When ZnHg₅S₄TeSe in Pm (under 2 GPa pressure) is calculated with PBEsol, the volume is 25.5 Å^3/atom. When In3Te4 in R-3m (+1.6% uniaxial strain along [1-100]) is calculated with rVV10, the volume is 32.6 Å^3/atom. When ScYN₂ in C2/m is calculated with r2SCAN, the volume is 13.1 Å^3/atom. When PbMgBa in P4/nmm is calculated with SCAN, the volume is 34.0 Å^3/atom. In experiments on In2ZnS4 (R3m), the volume is 22.65 Å³/atom (diffraction). When rhombohedral In₂ZnS₄ is calculated with rev-vdW-DF2, the volume is 23.1 Å^3/atom. We ran r2SCAN on PbBeN₂ in I4̄2d and found that its volume is 11.9 Å^3/atom. When Cd₂PbSeTe₂ in P3m1 (under 2 GPa pressure) is calculated with r²SCAN+SOC, the volume is 34.7 Å^3/atom. Experimentally, unstrained SiS2 (Ibam) has a volume of 24.65 Å³/atom (diffraction). We ran HSE06+D3 on orthorhombic SiS₂ in Ibam (-3% (010) biaxial strain) and found that its volume is 25.1 Å^3/atom. When CdPd₂MgSr in I4̄m2 is calculated with r²SCAN+SOC, the volume is 22.3 Å^3/atom. When AlAuSc in P6̄2m is calculated with HSE12s, the volume is 18.4 Å^3/atom. As measured, AuLaO3 (Pbcm) has a volume of 15.02 Å³/atom (diffraction). We ran MS-PBEl on AuLaO₃ in Pm3̄m and found that its volume is 14.2 Å^3/atom. When Al₃Cu₂NiHfSc₂ in Imm2 is calculated with r2SCAN, the volume is 16.1 Å^3/atom.